[DFT (LDA)] AlHgEu₂ (Fm-3m): magnetic moment per atom = 3.61 Bohr magnetons per atom
[DFT-PBEsol] WGa3 (I4/mmm) (remark: doubtful: the cell is unstable against strain in DFT): C11 = 151.7 GPa, C12 = 207.0 GPa, C13 = 109.0 GPa, C33 = 251.0 GPa, C44 = 58.43 GPa
[DFT-r2SCAN] Al₃Zr₃C₅ (P6₃/mmc), -1% biaxial strain in the (0001) plane: V/N = 12.0 Å³/atom
[DFT-PBEsol] NbTaO₅ (I4mm): lattice parameter a = 5.234 Å, c-axis lattice parameter = 9.599 Å, density = 4.468 g/cm^3, mean nearest-neighbour (NN) spacing = 1.903 Å
[DFT-PBEsol] Ag2CoSn (Pm), spins ferromagnetic: magnetic moment per atom = 0.35 Bohr magnetons per atom
[MACE-MPA-0 (machine-learned potential)] ordered Cd₀.₁₂₅Zn₀.₈₇₅O (Amm2): V/N = 12.9 Å³/atom
[PET-MAD-S 1.6 (machine-learned potential)] KGaSe2 (I-42d), +2.4% biaxial strain in the (001) plane: E_strain = 6.246 meV atom⁻¹, mean in-plane stress (negative in compression) = 1.411 GPa
[r²SCAN+D3(BJ)] Al₃As₂Sb (I-4m2) (remark: doubtful: it includes the strain energy of another functional's geometry): E_f = -0.45 eV per atom
[PET-OMat-S (machine-learned potential)] ordered W₀.₅Mo₀.₅N (P6₃/mmc), +1.5% biaxial strain in the (0001) plane (remark: without LO-TO splitting): highest-frequency Γ mode without LO–TO splitting = 571 1/cm
[PET-OMat-S (machine-learned potential)] Ni₃Pt₃CoPd (Pmm2): compression modulus = 199 GPa
[DFT-PBEsol] TiWTa₂Si₄ (Pmm2): density of states within about 0.2 eV of the Fermi energy = 0.426 states/eV per atom
[revPBE] SnHfO₄ (P-4m2): V/N = 11.9 Å³/atom
[PET-OMAD-S (machine-learned potential)] Al₄CuAg (P4/mmm): compression modulus = 84 GPa
[DFT-PBEsol] NiH₂O₂, free-standing 2D crystal: EA = 1.37 eV
[SevenNet-0 (machine-learned potential)] MgB2TiO6 (R-3): C44 = 51.05 GPa
[PET-OMat-S (machine-learned potential)] ordered Si₂.₅Ge₀.₅C₂ (Cm), +4.5% shear strain between [100] and [010]: E_strain = 7.451 meV atom⁻¹, shear stress component = 4.136 GPa
[PBEsol+D3] ordered ZnSe₀.₅Te₀.₅ (P3m1), +2% biaxial strain in the (0001) plane: E_strain = 6.616 meV atom⁻¹, mean in-plane stress (negative in compression) = 2.040 GPa
[DFT-PBE] PdNi3Si8 (Cmmm): density of states within about 0.4 eV of the Fermi energy = 0.296 states/eV per atom
[DFT (LDA)] Pd2Si (I4/mmm): V/N = 14.7 Å³/atom; vs lab value: Pd2Si (P-62m): volume = 13.94 Å³/atom (diffraction)
[DFT (LDA)] Mg₃S₂Te (P3m1): theoretical Eg (direct) = 1.203 eV
[DFT-PBE] Sn₃Se₄S₂, free-standing 2D crystal, +1% uniaxial strain in its plane, at right angles to a shortest lattice vector: EA = 5.31 eV
[PBE+D3(BJ)] Sn2Ge2SSe7 (Cm), +2% uniaxial strain along [001]: E_strain = 2.812 meV atom⁻¹, stress along the uniaxial loading direction (positive for tension) = 1.921 GPa
[DFT-PBE] ordered Cd₁.₅Zn₁.₅CSe (Cmm2): V/N = 19.1 Å³/atom
[DFT-PBEsol] rock-salt AgBr (Fm-3m), at 1.5 GPa: theoretical Eg (direct) = 2.910 eV; vs lab value: AgBr (phase not stated) at ambient pressure: smallest direct gap = 4.44 eV (4.2 K, exciton peak plus binding energy, optical absorption)